Calculated properties

compound; symmetry; system; experiment; theory; remark; result
2H-tantalum disulfide; -; Sn dopant on a Ta site, 1 out of 8; -; r2SCAN-L; doubtful: the cells may differ in a second way, such as a distortion that only some of them made, so their differences needn't come from the stated change; density of states within about 0.4 eV of the Fermi level 0.490 states/eV per atom
NbVO5; P21/m; (010)-oriented surface, 7.4 Å thick layer; -; DFT-HSE06; -; "mean distance to the nearest neighbour 1.719 Å; distance between the film's outermost nuclei 5.982 Å; shortest distance between two atoms 1.562 Å"
α-BaCu2S2; -; (001)-oriented surface, 10.2 Å thick layer; -; DFT-PBEsol; -; surface energy 0.68 J/m²
Ag2CdSiS4; Pmn21; -; band gap = 2.56 eV (powder, diffuse reflectance); DFT-r2SCAN; -; calculated band gap 1.50 eV